First-principles data

B5C6N5 (space group Cc) by DD-RSH-CAM -> calculated band gap 1.34 eV
Ca2As2O7 (space group Pnma) by HSE06 hybrid DFT -> calculated band gap 5.66 eV
3R-indium(II) selenide by G0W0 with spin-orbit coupling -> calculated band gap 1.41 eV [experiment: band gap 1.26 eV (300 K, Photoluminescence)]
ordered Ga0.5Al0.5Sb (space group Pmn21) by DD-r2SCANH with spin-orbit coupling -> calculated band gap 1.18 eV
pyrochlore LHO by HSE06 hybrid DFT -> calculated band gap 5.96 eV [experiment: La2Hf2O7 (Fd-3m): band gap 5.6 eV (film, photoconductivity)]
α-Ga4GeO8 (space group C2/m) by DD-RSH-CAM with spin-orbit coupling -> calculated band gap 5.90 eV
pyrite-type silicon(IV) oxide by HSE06 hybrid DFT -> calculated band gap 6.46 eV [experiment: SiO2 (amorphous, fused silica): band gap 9.0 eV (298 K)]
MgCu2SiTe4 (space group Pmn21) by HSE06 with spin-orbit coupling -> calculated band gap 0.84 eV
silver tantalum selenide Ag2Ta3Se6 (space group Cmc21), spin polarisation off by r2SCAN meta-GGA -> calculated band gap 0.00 eV
Ir5PtIn3GeS4 (space group P2) by HSE06 hybrid DFT -> calculated band gap 0.40 eV
lanthanum platinum phosphide LaPt3P (space group P4/nmm) by r2SCAN meta-GGA -> calculated band gap 0.00 eV [experiment: band gap 0 eV (antiperovskite-based tetragonal, a metal, no gap)]
Na2Si7As6 (space group C2/m) by HSE06 hybrid DFT -> calculated band gap 1.31 eV